LDA predicts that Sr2BiTaO6 (strontium bismuth tantalum oxide) (space group P4/mmm, no. 123) (remark: doubtful) has an electronic density of states near the Fermi level (within about 0.2 eV) of 0.103 states/eV per atom. PET-OMat-S (machine-learned potential) gives Zr2WMo3N6 (space group P3m1) (+2% biaxial strain in the (11-20) plane, other dimensions held) an elastic strain energy of 19.63 meV atom⁻¹ and a ⟨σ∥⟩ (tension positive) of 13.87 GPa. PBE gives a sheet of molybdenum ditelluride a lowest zone-center optical phonon frequency (negative if imaginary) of 110.9 cm-1. PBE+D3(BJ) gives AuGaBr4 (gold gallium bromide) (space group C2/m, no. 12) (at the lattice parameters of AuInBr4) an average distance from each atom to its closest neighbor of 2.614 Å and an average Ga-site bond length (6 nearest neighbors) of 2.618 Å. WC predicts that Mo2GeSn (space group P-6m2, no. 187) (P = 4 GPa) (remark: doubtful) has a DOS at EF of 0.632 states/eV per atom and a mean carrier speed at the Fermi energy of 2.811 10⁵ m/s. PBEsol predicts that Pb2InVO6 (space group P4/mmm) (remark: doubtful: it includes the strain energy of another functional's geometry) has an E_f of -1.59 eV/atom. MACE-MPA-0 (machine-learned potential) predicts that Ti2V2Si3Pd (space group Pm, no. 6) (under uniaxial strain of +2% in the [001] direction, other dimensions fixed) has an elastic strain energy of 2.941 meV atom⁻¹ and an axial stress under uniaxial loading (tensile positive) of 3.158 GPa. LDA predicts that hafnium disilicide (space group Immm, no. 71) has a volume per atom of 15.4 Å3/atom. As measured, HfSi2 (Cmcm) has a volume of 16.23 Å³/atom (diffraction). RPBE gives Co2Ni2Ag (space group R-3m) an electronic density of states near the Fermi level (within about 0.2 eV) of 1.218 states/eV per atom, an electron spin polarization in an energy window around EF of -75.09 % and a largest single-site spin moment (m_max) of 1.728 μB. MACE-MPA-0 (machine-learned potential) predicts that SrSc2TiO6 (strontium scandium titanium oxide) (space group R3, no. 146) (remark: without LO-TO splitting) has a highest phonon wavenumber at q = 0 (without LO–TO splitting) of 648 cm-1. Tersoff (force field) predicts that SiGe (space group P3m1, no. 156) (remark: without LO-TO splitting) has a highest phonon wavenumber at q = 0 (without LO–TO splitting) of 504 cm-1. When Si0.5Ge0.5 (diamond-type random alloy, Fd-3m) is measured, the highest zone-centre phonon is 490 cm⁻¹ (film, 300 K, Raman scattering). PET-OMat-S (machine-learned potential) gives SnGeSi2N4 (space group I-4, no. 82) a lowest zone-center optical phonon frequency (negative if imaginary) of -247.2 cm-1. LDA gives Ni3Zn (space group Pm-3m) an electronic density of states near the Fermi level (within about 0.2 eV) of 1.030 states/eV per atom, a mean carrier speed at the Fermi energy of 2.455 10⁵ m/s, an electron spin polarization in an energy window around EF of -42.64 %, a Hill-averaged shear modulus GH of 77.03 GPa, a polycrystalline Young's modulus (Hill) of 207.3 GPa and a C11 of 273.3 GPa. PBEsol predicts that a sheet of SnPtSe2S2 (strained +1.5% along both in-plane axes) (remark: without LO-TO splitting) has a highest phonon wavenumber at q = 0 (without LO–TO splitting) of 322 cm-1. r2SCAN predicts that MgTi4O8 (magnesium titanium oxide) (space group R-3m, no. 166) has a volume per atom of 11.3 Å3/atom. PBEsol predicts that germanium carbide (space group Cm, no. 8) (under uniaxial strain of +2.4% in the [010] direction, other dimensions fixed) has an electronic density of states near the Fermi level (within about 0.2 eV) of 0.171 states/eV per atom, an elastic strain energy of 6.247 meV atom⁻¹ and an axial stress under uniaxial loading (tensile positive) of 7.335 GPa. PBEsol predicts that lithium hydride (space group Fm-3m, no. 225) ((001) biaxial strain, ε∥ = +2%, ε⊥ = 0) has a computed E_gap of 2.58 eV. PBEsol predicts that geikielite (magnesium titanate) (remark: doubtful) has a harmonic average of the effective mass of holes over crystal directions of 2.221 m_e. PBEsol predicts that ThNi2P2 (space group P4/nmm) (+2.25% biaxial strain in the (100) plane) has a computed E_gap of 0.00 eV. LDA gives cubic inverse perovskite Ca3GeO (remark: doubtful) a lowest zone-center optical phonon frequency (negative if imaginary) of 108.7 cm-1. PBEsol gives Pb2SnSe3 (space group P-3m1) a compression modulus of 54 GPa. PBE gives CoNiGeSi (space group Pmc21) (-1.5% biaxial strain in the (100) plane) a volume per atom of 12.7 Å3/atom. GFN1-xTB (tight binding) gives SnSi4C5 (space group R3m) (+1.5% shear strain between [1-100] and [0001]) a harmonic average of the effective mass of holes over crystal directions of 1.158 m_e, an elastic strain energy of 0.760 meV atom⁻¹ and a τ of 1.392 GPa. PBE+D3 gives trigonal tellurium (space group P3_121, no. 152) (P = 8 GPa) (remark: doubtful: it relaxed to a cell whose proportions differ from the given one's by over 8%) a volume per atom of 28.7 Å3/atom. Measurements on Te (P3221) at ambient pressure find a volume of 33.77 Å³/atom (diffraction). PBE predicts that B2Al2N3P (space group Pmm2) has an electronic density of states near the Fermi level (within about 0.2 eV) of 0.171 states/eV per atom. PBE+D3(BJ) gives aluminum oxychloride (space group Pmmn, no. 59) a Hill-averaged shear modulus GH of 34.40 GPa, a polycrystalline Young's modulus (Hill) of 83.58 GPa and a Poisson's ratio (Voigt–Reuss–Hill average) of 0.215. optB88-vdW predicts that rock-salt ZrN (space group Fm-3m) (at 10 GPa) has an electronic density of states near the Fermi level (within about 0.2 eV) of 0.326 states/eV per atom and a mean carrier speed at the Fermi energy of 10.38 10⁵ m/s. PBEsol predicts that Mg3Zn2O5 (magnesium zinc oxide) (space group C2/m, no. 12) (-3% uniaxial deformation along [001]) has a CBM effective mass of 0.29 m_e. r2SCAN gives CsLaZr2O6 (cesium lanthanum zirconium oxide) (space group Amm2, no. 38) (-1% uniaxial deformation along [010]) a computed E_gap of 3.56 eV. PBEsol predicts that ScMnSi (scandium manganese silicide) (space group P-62m, no. 189) (FM) has a magnetic moment per atom of 0.64 Bohr magnetons per atom. rev-vdW-DF2 gives Zn3SSeTe (space group P3m1) (remark: doubtful: it includes the strain energy of another functional's geometry) an E_f of -0.61 eV/atom. PBEsol predicts that SrYIr4C4 (space group F222) (at 8 GPa) has a lattice parameter a of 6.384 Å, a cell length b of 9.210 Å, a unit cell dimension c of 9.241 Å, a mass per unit volume of 12.14 g/cm³, an average distance from each atom to its closest neighbor of 2.142 Å and a minimum first-shell coordination distance d_min of Ir of 1.956 Å.